Within DFT-r2SCAN, Cd₂MgSeTe₂ (P3m1) is found to have a volume of 32.3 Å³ per atom. Within PET-OMAD-S (machine-learned potential), BaCaAgAu2 (I-4m2) is found to have a volume of 25.8 Å³ per atom. CdZn3Se4 (R3m) (at 3 GPa) was studied in DFT (LDA), where its volume equals 22.2 Å³ per atom. ZnCdMgS₃ (P6₃mc) was studied in DFT-PBEsol, where its volume equals 22.1 Å³ per atom. Within vdW-DF2, L12 GaFe₃ (-1% biaxial strain in the (001) plane) is found to have a volume of 12.9 Å³ per atom. As measured, unstrained GaFe3 (Pm-3m) has a volume of 12.45 Å³/atom (diffraction). Within DFT-r2SCAN, AlZnNi₃Sr (P2/m) is found to have a volume of 15.7 Å³ per atom. Within GFN1-xTB (tight binding), B1 BeTe is found to have a volume of 17.4 Å³ per atom. Within MACE-MPA-0 (machine-learned potential), NiSc₂Mg₂ (Fmmm) is found to have a volume of 20.4 Å³ per atom. AlVO4 (Cmcm) was studied in r2SCAN+rVV10, where its volume equals 10.6 Å³ per atom. Within PET-MAD-S 1.6 (machine-learned potential), Ga₂InN₃ (Imm2) is found to have a volume of 12.6 Å³ per atom. monoclinic SrC₂ was studied in DFT-r2SCAN, where its volume equals 19.3 Å³ per atom. In experiments on it, the volume is 19.25 Å³/atom (diffraction). Within r2SCAN+SOC, Zn₂Au₂MgSr (P3̄m1) is found to have a volume of 20.9 Å³ per atom.